Calculated properties

HSE06 run on SnTaV2 (Cmcm, no. 63), -2.25% biaxial strain in the (001) plane, other dimensions held (remark: without LO-TO splitting) finished: ω_max(Γ) = 318 cm-1
HSE06 run on ordered Hg0.25Zn0.75Se0.5Te0.5 (Cm, no. 8) (remark: without LO-TO splitting) finished: ω_max(Γ) = 207 cm-1
PBEsol+U run on EuSi2 (P6/mmm, no. 191) (remark: not the ground state; doubtful: differences from other cells or methods may come from unequal k-meshes, smearings or other settings; without LO-TO splitting) finished: ω_max(Γ) = 427 cm-1
PET-OMat-S (machine-learned potential) run on Mo2NiRh (Pmm2, no. 25) (remark: without LO-TO splitting) finished: ω_max(Γ) = 231 cm-1
r2SCAN run on β-Cu2HgI4, +3% uniaxial strain along [001] (remark: without LO-TO splitting) finished: ω_max(Γ) = 138 cm-1
r2SCAN run on Cu2LaO4Sc (P-3m1, no. 164), on the lattice of YScCu2O4 (remark: without LO-TO splitting) finished: ω_max(Γ) = 795 cm-1
PET-OMAD-S (machine-learned potential) run on Ba2CuIr (R3m, no. 160) (remark: without LO-TO splitting) finished: ω_max(Γ) = 193 cm-1
PBEsol run on GeSi3 (P2/m) (remark: without LO-TO splitting) finished: ω_max(Γ) = 494 cm-1; vs lab value: Si0.75Ge0.25 (diamond-type random alloy, Fd-3m): highest zone-centre phonon 502 cm⁻¹ (film, 300 K, Raman scattering)
r2SCAN run on GaPSSe3 (P1, no. 1), +1% biaxial strain in the (001) plane (remark: without LO-TO splitting) finished: ω_max(Γ) = 507 cm-1
r2SCAN run on Al2GaPt9 (P-3m1, no. 164) (remark: without LO-TO splitting) finished: ω_max(Γ) = 235 cm-1
r2SCAN run on As2In2KORb (Cm, no. 8), +0.75% shear strain between [010] and [100] (remark: without LO-TO splitting) finished: ω_max(Γ) = 583 cm-1
PBEsol run on BC4CuN4 (P-43m, no. 215), -4.5% uniaxial strain along [001] (remark: without LO-TO splitting) finished: ω_max(Γ) = 2268 cm-1
BEEF-vdW run on Mg2Pd (I4/mmm, no. 139), on the lattice of Ti2Pd (remark: without LO-TO splitting) finished: ω_max(Γ) = 332 cm-1
r2SCAN+D3(BJ) run on AlO3Y (P21/m, no. 11) (remark: without LO-TO splitting) finished: ω_max(Γ) = 750 cm-1
HSE06 run on BiF6K (P312, no. 149) (remark: without LO-TO splitting) finished: ω_max(Γ) = 579 cm-1
PET-OMAD-S (machine-learned potential) run on AuHfIn (F-43m, no. 216) (remark: without LO-TO splitting) finished: ω_max(Γ) = 163 cm-1
PBEsol+D3(BJ)+SOC run on HfTeCl2 (R3m) (remark: without LO-TO splitting) finished: ω_max(Γ) = 350 cm-1
LC-ωPBE run on In2N4ScY (P4mm, no. 99) (remark: without LO-TO splitting) finished: ω_max(Γ) = 682 cm-1
SevenNet-l3i5 (machine-learned potential) run on OV2 (P-3m1, no. 164) (remark: doubtful: it relaxed to a cell whose proportions differ from the given one's by over 8%; without LO-TO splitting) finished: ω_max(Γ) = 590 cm-1
SOGGA run on NiAs-type IrSn (remark: without LO-TO splitting) finished: ω_max(Γ) = 181 cm-1
HSE06 run on Ba2AgAuO4 (C2/m), +2.25% shear strain between [100] and [001] (remark: without LO-TO splitting) finished: ω_max(Γ) = 574 cm-1
r2SCAN+D3(BJ) run on BaO2Zn (P3121, no. 152) (remark: without LO-TO splitting) finished: ω_max(Γ) = 637 cm-1
PBEsol run on Ba6S2Se3Te (C2/m, no. 12), -3% biaxial strain in the (001) plane (remark: without LO-TO splitting) finished: ω_max(Γ) = 191 cm-1
PET-OMAD-S (machine-learned potential) run on AgCu8 (I4/mmm), +1.6% biaxial strain in the (001) plane (remark: without LO-TO splitting) finished: ω_max(Γ) = 251 cm-1
HSE06 run on Ba2Zn3 (R-3m, no. 166) (remark: without LO-TO splitting) finished: ω_max(Γ) = 125 cm-1
SevenNet-l3i5 (machine-learned potential) run on Al3Pd2Sr (P6/mmm, no. 191) (remark: without LO-TO splitting) finished: ω_max(Γ) = 330 cm-1
PBEsol run on ScTi2TaO8 (I-4m2) (remark: without LO-TO splitting) finished: ω_max(Γ) = 934 cm-1
r2SCAN+D3(BJ) run on Hf3Se2 (I4/mmm, no. 139), +1.5% uniaxial strain along [110], other dimensions held (remark: without LO-TO splitting) finished: ω_max(Γ) = 201 cm-1
PBEsol run on HgSn4S5 (R-3m) (remark: doubtful: differences from other cells or methods may come from unequal k-meshes, smearings or other settings; without LO-TO splitting) finished: ω_max(Γ) = 224 cm-1
PBEsol run on Ga2Al5As5P2 (R3m) (remark: without LO-TO splitting) finished: ω_max(Γ) = 439 cm-1
HSE06 run on Cs2HgNa2Sb2 (R-3m, no. 166) (remark: without LO-TO splitting) finished: ω_max(Γ) = 193 cm-1
rVV10 run on ordered TaSnS3.5Se0.5 (P3m1, no. 156), -0.75% uniaxial strain along [11-20] (remark: without LO-TO splitting) finished: ω_max(Γ) = 357 cm-1